Calculated properties

Calculations on As<sub>4</sub>MoTaW<sub>2</sub> [#25] with PET-MAD-S 1.6 (machine-learned potential) yield a heat of formation of -0.14 eV per atom.
Calculations on NiPd<sub>2</sub>Sc<sub>6</sub>Zn<sub>3</sub> [#65] with HSEsol yield a computed bandgap energy of 0.00 eV.
Calculations on AlO<sub>3</sub>Pb [#162] (uniaxial strain ε = -0.5% along [11-20]) with PET-OMat-S (machine-learned potential) yield a cell volume per atom of 15.6 Å3/atom.
Calculations on Cd<sub>2</sub>HgS<sub>4</sub>Zn [#160] (uniaxial strain ε = +1% along [1-100]) with HSE06 (remark: without LO-TO splitting) yield a top zone-centre optical mode of 322 cm-1.
Calculations on Te<sub>2</sub>TiZr<sub>2</sub> [#63] with BEEF-vdW yield a cell volume per atom of 25.4 Å3/atom.
With PBEsol+DMFT, we obtain for HfS<sub>3</sub>SeV [#156] a largest persistent d-electron local moment in the paramagnet of 0.957 μB, a max. instantaneous d moment of 1.970 μB and an effective mass enhancement of 1.921.
With r2SCAN, we obtain for ScYN2 [P2/m] an average distance from the Y site to its 6 nearest neighbors of 2.393 Å.
With PBEsol, we obtain for As<sub>2</sub>S<sub>4</sub>Sr [#1] a heat of formation of -0.70 eV per atom.
Calculations on AgTe<sub>2</sub>Ti<sub>6</sub> [#189] with SCAN yield a heat of formation of -0.33 eV per atom.
With HSE03, we obtain for AgTi [#51] (-1.2% (010) biaxial strain) a cell volume per atom of 17.2 Å3/atom. Experiment gives unstrained AgTi (P4/mmm) a volume of 17.17 Å³/atom (diffraction).
Calculations on BrCl<sub>2</sub>Cs<sub>2</sub>Cu<sub>2</sub>I [#38] (uniaxial strain ε = +1.5% along [001]) with DD-RSH-CAM yield a computed direct band gap of 5.216 eV.
With HSE06, we obtain for Al<sub>2</sub>OSc<sub>6</sub> [#225] (remark: doubtful: it includes the strain energy of another functional's geometry) a heat of formation of -0.93 eV per atom.
With PET-MAD-S 1.6 (machine-learned potential), we obtain for Al<sub>3</sub>GaN<sub>4</sub> [#215] a lattice thermal conductivity at 300 K, averaged over x, y and z of 116.2 W/(m K) and an average κ<sub>L</sub> at 300 K (isotopically pure) of 122.2 W/(m K).
With PET-OMat-S+D3(BJ) (machine-learned potential), we obtain for I<sub>6</sub>VZr [#162] (pressurized to 4 GPa) (remark: not the ground state) a lowest q = 0 optical phonon frequency ν<sub>opt</sub> (minus sign if imaginary) of 66.42 cm-1.
Calculations on CaO<sub>6</sub>Pb<sub>2</sub>Pt [#65] (uniaxial strain ε = +1.5% along [100]) with r2SCAN yield a computed bandgap energy of 0.00 eV.
With r2SCAN+SOC, we obtain for MoPtRuW [#40] a heat of formation of 0.00 eV per atom.